DFT results

Ta5Pt (space group C2/m) (ε_biax = -0.75% in the (100) plane) was studied in DFT-PBEsol (remark: without LO-TO splitting), where its highest zone-center phonon frequency equals 189 cm⁻¹.
Within GFN1-xTB (tight binding), wolfram (space group Pm-3n) (ε_biax = -2.4% in the (110) plane) (remark: without LO-TO splitting) is found to have a highest zone-center phonon frequency of 459 cm⁻¹.
WNi3In2 (space group P4/mmm) was studied in SevenNet-0 (machine-learned potential) (remark: doubtful: it relaxed to a cell whose proportions differ from the given one's by over 8%; without LO-TO splitting), where its highest zone-center phonon frequency equals 195 cm⁻¹.
Within BEEF-vdW, Nb2Zn (space group I4/mcm) (remark: without LO-TO splitting) is found to have a highest zone-center phonon frequency of 281 cm⁻¹.
Ba2AlTaO6 (space group Fm-3m) (+1.5% uniaxial strain along [001]) was studied in DFT-r2SCAN (remark: without LO-TO splitting), where its highest zone-center phonon frequency equals 781 cm⁻¹.
barium monotelluride (space group Pm-3m) (external pressure of 6 GPa) was studied in DFT-PBEsol (remark: without LO-TO splitting), where its highest zone-center phonon frequency equals 101 cm⁻¹.
Within PET-MAD-S 1.6 (machine-learned potential), VCrB2 (space group Amm2) (external pressure of 10 GPa) (remark: without LO-TO splitting) is found to have a highest zone-center phonon frequency of 833 cm⁻¹.
Within DFT-PBEsol, SrNiBr6 (space group R-3m) (constrained to the RaNiBr6 lattice) (remark: without LO-TO splitting) is found to have a highest zone-center phonon frequency of 253 cm⁻¹.
Mn2AlGe (space group I4mm) (+2% [110] uniaxial strain) was studied in SevenNet-l3i5 (machine-learned potential) (remark: without LO-TO splitting), where its highest zone-center phonon frequency equals 410 cm⁻¹.
Sc2TeS (space group R3m) (ε_biax = +1% in the (11-20) plane) was studied in PET-OMat-S (machine-learned potential) (remark: without LO-TO splitting), where its highest zone-center phonon frequency equals 320 cm⁻¹.
Within DFT-PBEsol, CdHg3Se4 (space group I-42m) (remark: without LO-TO splitting) is found to have a highest zone-center phonon frequency of 184 cm⁻¹.
Within DFT-PBEsol, Ag2CdSnSe4 (space group I-42m) (remark: without LO-TO splitting) is found to have a highest zone-center phonon frequency of 221 cm⁻¹.
MgCd2Sn (space group P4/mmm) (constrained to the MgAg2Sn lattice) was studied in SevenNet-l3i5 (machine-learned potential) (remark: without LO-TO splitting), where its highest zone-center phonon frequency equals 208 cm⁻¹.
Within PET-OMAD-S (machine-learned potential), In2Ga2PAs3 (space group P3m1) (+2.4% [0001] uniaxial strain) (remark: without LO-TO splitting) is found to have a highest zone-center phonon frequency of 303 cm⁻¹.
Hf2ZrGeO8 (space group I-4) was studied in DFT-HSE06 (remark: without LO-TO splitting), where its highest zone-center phonon frequency equals 780 cm⁻¹.
CoZn2 (space group P-3m1) was studied in DFT-r2SCAN (remark: without LO-TO splitting), where its highest zone-center phonon frequency equals 247 cm⁻¹.
Within DFT-PBEsol, TiMg2 (space group P6/mmm) (remark: without LO-TO splitting) is found to have a highest zone-center phonon frequency of 306 cm⁻¹.
AuGaSSe (space group P6_3mc) was studied in r²SCAN+D3(BJ) (remark: without LO-TO splitting), where its highest zone-center phonon frequency equals 310 cm⁻¹.
Within DFT-PBEsol, NbVAl2 (space group I4/mmm) (remark: without LO-TO splitting) is found to have a highest zone-center phonon frequency of 351 cm⁻¹.
Ag2CuSbS4 (space group I-4) was studied in DFT-r2SCAN (remark: without LO-TO splitting), where its highest zone-center phonon frequency equals 330 cm⁻¹.
Within HISS, PtPdSi4 (space group P4/mmm) (at 5 GPa) (remark: without LO-TO splitting) is found to have a highest zone-center phonon frequency of 450 cm⁻¹.
ZnBr3 (space group C2) (constrained to the CdBr3 lattice) was studied in DFT-PBEsol (remark: without LO-TO splitting), where its highest zone-center phonon frequency equals 219 cm⁻¹.
YNiSi (space group P4/nmm) was studied in DFT-PBEsol (remark: without LO-TO splitting), where its highest zone-center phonon frequency equals 335 cm⁻¹.
BaInO6I (space group P312) was studied in r²SCAN+D3(BJ)-ATM (remark: without LO-TO splitting), where its highest zone-center phonon frequency equals 697 cm⁻¹.
Within DFT-r2SCAN, chalcopyrite ZnSiAs2 (space group I-42d) (at 1.5 GPa) (remark: without LO-TO splitting) is found to have a highest zone-center phonon frequency of 405 cm⁻¹.
Sc2TiPtN (space group P4/mmm) was studied in DFT-PBEsol (remark: without LO-TO splitting), where its highest zone-center phonon frequency equals 599 cm⁻¹.
α-Zn2V2O7 (space group C2/c) was studied in DFT-PBEsol (remark: without LO-TO splitting), where its highest zone-center phonon frequency equals 964 cm⁻¹.
Ti3Nb3Pt2 (space group Pmm2) was studied in DFT-PBEsol (remark: without LO-TO splitting), where its highest zone-center phonon frequency equals 338 cm⁻¹.
InGa2Se2 (space group R3m) was studied in DFT-PBEsol (remark: without LO-TO splitting), where its highest zone-center phonon frequency equals 167 cm⁻¹.
VRuIrGa (space group F-43m) was studied in DFT-PBEsol (remark: without LO-TO splitting), where its highest zone-center phonon frequency equals 224 cm⁻¹.
cubic boron monoarsenide (space group F-43m) was studied in DFT-HSE06 (remark: without LO-TO splitting), where its highest zone-center phonon frequency equals 720 cm⁻¹. As measured, it has a highest zone-centre phonon of 698 cm⁻¹ (zinc blende, single crystal, 294 K, Raman spectroscopy).
Within Stillinger-Weber (force field), Cd2HgZnSe4 (space group P-4m2) (remark: without LO-TO splitting) is found to have a highest zone-center phonon frequency of 307 cm⁻¹.